First-principles data

Experimentally, C2N2 (Pbca) at ambient pressure has a highest zone-centre phonon of 2340 cm⁻¹ (20 K, Raman spectroscopy). Within rVV10, dicyanogen (C$_{2}$N$_{2}$) (#61) (at 3 GPa) (remark: without LO-TO splitting) is found to have a maximum zone-center phonon frequency (no LO-TO splitting) of 2328 cm-1. Within PBEsol, Cd$_{3}$Zn$_{3}$S$_{2}$Se$_{4}$ (#8) (remark: without LO-TO splitting) is found to have a maximum zone-center phonon frequency (no LO-TO splitting) of 301 cm-1. Within PET-OMat-S (machine-learned potential), Au2SnGeTe4 (Fmm2) (remark: without LO-TO splitting) is found to have a maximum zone-center phonon frequency (no LO-TO splitting) of 198 cm-1. Within r²SCAN, In2Ge2ScGaTe6 (C2) (remark: without LO-TO splitting) is found to have a maximum zone-center phonon frequency (no LO-TO splitting) of 195 cm-1. ordered In$_{0.4}$Al$_{0.6}$P (#119) was studied in LDA (remark: without LO-TO splitting), where its maximum zone-center phonon frequency (no LO-TO splitting) equals 453 cm-1. SrPd$_{2}$In (#194) (+1% uniaxial strain along [11-20]) was studied in PET-OMat-S (machine-learned potential) (remark: without LO-TO splitting), where its maximum zone-center phonon frequency (no LO-TO splitting) equals 171 cm-1. TiFeIrZn (F-43m) was studied in LDA (remark: without LO-TO splitting), where its maximum zone-center phonon frequency (no LO-TO splitting) equals 253 cm-1. Within PBEsol, HfTi$_{5}$N$_{6}$ (#187) (remark: without LO-TO splitting) is found to have a maximum zone-center phonon frequency (no LO-TO splitting) of 706 cm-1. Zr$_{3}$NiPdCuAl$_{3}$ (#174) was studied in PBEsol (remark: without LO-TO splitting), where its maximum zone-center phonon frequency (no LO-TO splitting) equals 343 cm-1. Ti$_{4}$GeC$_{2}$Sb (#187) was studied in PET-OMAD-S (machine-learned potential) (remark: without LO-TO splitting), where its maximum zone-center phonon frequency (no LO-TO splitting) equals 618 cm-1. Nb$_{4}$Si$_{3}$GeSe$_{4}$ (#121) was studied in rVV10 (remark: without LO-TO splitting), where its maximum zone-center phonon frequency (no LO-TO splitting) equals 450 cm-1. Within r²SCAN, Ta$_{2}$WSiC$_{4}$ (#156) (-1.6% biaxial strain in the (0001) plane) (remark: without LO-TO splitting) is found to have a maximum zone-center phonon frequency (no LO-TO splitting) of 752 cm-1.